Benchmark for (NH4)2C2O4·H2O (P21212)

Volume. Calculations give 7.861 Å³/atom with r²SCAN+D3(BJ), 8.011 Å³/atom with HSE06+D3(BJ), 8.07 Å³/atom with SevenNet-0+D3(BJ) (machine-learned potential), 7.81 Å³/atom with r²SCAN+rVV10, 7.837 Å³/atom with PET-MAD-S 1.6+D3(BJ) (machine-learned potential), 7.889 Å³/atom with HSE06+D3, 8.05 Å³/atom with r²SCAN and 8.087 Å³/atom with rVV10. Measurements give 8.30 Å³/atom (diffraction) and 8.27 Å³/atom (diffraction).